Calculated properties

compound; symmetry; case; method; calculated band gap [eV]; measured
Ga2AlAs2Sb; Imm2; -; WC; 0.42; -
Cu2CdTiTe4; I-42m, #121; under uniaxial strain of +1% in the [110] direction; GLLB-SC; 0.86; -
Ga5AlP3As3; Pmm2, #25; under uniaxial strain of +2% in the [001] direction; DFT (PBE); 1.19; -
rhombohedral Ba2BiTaO6; -; (10-10) in-plane biaxial strain of -3%; PBE0@PBE; 3.82; Ba2BiTaO6 (R-3): band gap 3.2 eV (film, 40 nm, optical absorption)